| Crystal | Space group | System | Functional | Remark | Result | measured |
|---|---|---|---|---|---|---|
| Hf3NbS8 | P2/m | neutral Nb-on-Hf antisite (site 1 of 3), 24-atom cell, from the pure elements | PBEsol | doubtful: it includes the strain energy of another functional's geometry | formation energy 1.99 eV | - |
| BiSb3S3Te3 | #8 | - | LDA | - | hole mass (harmonic mean over directions) 0.287 m_e | - |
| 1T-nickel ditelluride | #164 | neutral Ni self-interstitial (Ni_i), Ni-rich limit, 27-atom supercell | PBEsol | - | formation energy -0.06 eV | - |
| ordered Hf0.5Ti0.5N | #123 | H-on-N substitution (H_N) (next to 4 Hf and 2 Ti), biaxial ε∥ = +2% on (001), doping level 1/16 | PBE | doubtful: it includes the strain energy of another functional's geometry | substitution energy 2.96 eV | - |
| GaB3As3Sb | #25 | Sn-on-B substitution (Sn_B) (site 2 of 3), 1/12 substitution | revTPSS | doubtful: it includes the strain energy of another functional's geometry | substitution energy 1.20 eV | - |
| Nb3Hf5C8 | #123 | - | PET-OMat-S (machine-learned potential) | - | shear modulus (Hill average) 167.7 GPa; Young's modulus (Hill average) 411.4 GPa; elastic constant C11 474.0 GPa; elastic constant C12 168.5 GPa; elastic constant C13 109.7 GPa; elastic constant C33 531.7 GPa | - |
| nickel monosilicide (NiSi) | #59 | - | PET-OMat-S (machine-learned potential) | - | volume 11.6 Å³ per atom | NiSi (Pnma): volume 12.10 Å³/atom (diffraction) |
| Li2TaNbO6 | R-3 | (11-20) surface, 10.3 Å film | PBEsol | - | electron affinity 3.88 eV | - |
| YSiGeTaO8 | I-4 | - | PBEsol | - | mean electronic relative permittivity 4.763; long-wavelength refractive index (mean over directions) 2.182; birefringence (extraordinary less ordinary index) -0.089 | - |
| Si4C3Ge | #115 | N-on-C substitution (N_C) (site 2 of 2), 1/12 substitution | PBEsol | - | lattice constant a 3.197 Å; lattice constant c 9.606 Å; mean distance from the doped site to its 4 nearest neighbours 1.945 Å; change in volume per atom -0.596 % | - |
| SnGe2SiO8 | #12 | neutral missing O atom (v_O) (next to 2 Ge and 1 Sn), 36 atoms/cell | LDA | - | mean outward shift of the defect site's first shell of neighbours -0.129 Å; largest shift of a host atom 0.525 Å | - |
| Ti4CN3 | #123 | S-on-N substitution (S_N) (site 2 of 2), 1/12 substitution | PBE | - | density of states within about 0.4 eV of the Fermi level 0.369 states/eV per atom | - |
| MnNbP2 | P-3m1 | - | optB86b-vdW | doubtful: it includes the strain energy of another functional's geometry | formation energy -0.74 eV per atom | - |
| NbZr3C4 | #166 | - | PBE | - | lattice constant a 3.286 Å; lattice constant c 32.24 Å; density 6.849 g/cm³; mean distance to the nearest neighbour 2.312 Å; shortest distance between two atoms 2.275 Å | - |
| ordered W0.25Mo0.75 | #12 | - | MACE-MPA-0 (machine-learned potential) | - | lowest optical phonon at the zone centre (negative if imaginary) 131.0 cm⁻¹ | - |
| SnNiTl2Te4 | #121 | - | PBEsol | - | volume 28.1 Å³ per atom | - |
| MoAsBr | - | S substituting for Br in a sheet, 1 in 12 | HSEsol | doubtful | net spin moment of the cell 1 μB | - |
| IrRu | #164 | - | LDA (VWN) | - | density of states within about 0.2 eV of the Fermi level 0.847 states/eV per atom | - |
| Ru | - | (10-10) film, about 12 Å thick, with Co for the outermost Ru | PBE | - | work function 4.86 eV | - |
| (11-20)-oriented GaAuPAs surface | #160 | 7.8-Å-thick slab | PBEsol | - | electron affinity 4.68 eV | - |
| (001)-oriented face-centered cubic elemental lead surface | - | 7.4-Å-thick slab | PW91 | doubtful: it includes the strain energy of another functional's geometry | surface energy 0.36 J/m² | Pb (fcc, Fm-3m): mean surface energy 0.61 J/m² (best value, extrapolated to 0 K) |
| ordered Ba0.5Sr0.5Au5 | #191 | - | PBEsol | - | calculated band gap 0.00 eV | - |
| monoclinic HfO2 | P21/c | (001) surface, 7.8 Å film | HSE06@PBE | - | calculated band gap 6.10 eV | bulk HfO2 (monoclinic, P21/c): band gap 5.7 eV |
| (10-10)-oriented CuAuSb2 surface | #164 | 7.5-Å-thick slab | PBE | - | surface energy 0.29 J/m² | - |
| (11-20)-oriented layered alpha-lithium aluminium oxide surface | - | 8.4-Å-thick slab | rSCAN | - | ionization potential 6.18 eV | - |
| PtPdSi2 | #26 | - | PBEsol | - | formation energy -0.68 eV per atom | - |
| PbCsBrCl2 perovskite | #123 | - | r2SCAN | doubtful: the cell and its end members may not have kept one structure | energy of mixing from CsPbBr3 and CsPbCl3 in the Pm-3m structure 1.946 meV/atom | - |
| lutecium (Lu) | #194 | (0001) facet, 21.9-Å-thick slab | PBE | - | work function 3.37 eV | Lu (hcp, P63/mmc): work function 3.3 eV |
| ZrHfSi2O8 | #44 | - | MACE-MPA-0 (machine-learned potential) | - | formation energy -3.02 eV per atom | - |
| In4NPAs2 | Cm | - | PBE | without LO-TO splitting | highest zone-center phonon frequency 464 cm⁻¹ | - |
| (10-10)-oriented 4H-carborundum surface | - | slab thickness 5.4 Å, H-passivated | PBE | - | distance between the film's outermost nuclei other than H 4.434 Å; shortest distance between two atoms other than H 1.882 Å | - |
| NiCu | P4/nmm | - | PBEsol | - | lattice constant a 2.478 Å; lattice constant c 7.044 Å; density 9.382 g/cm³; mean distance to the nearest neighbour 2.451 Å; shortest distance between two atoms 2.424 Å | - |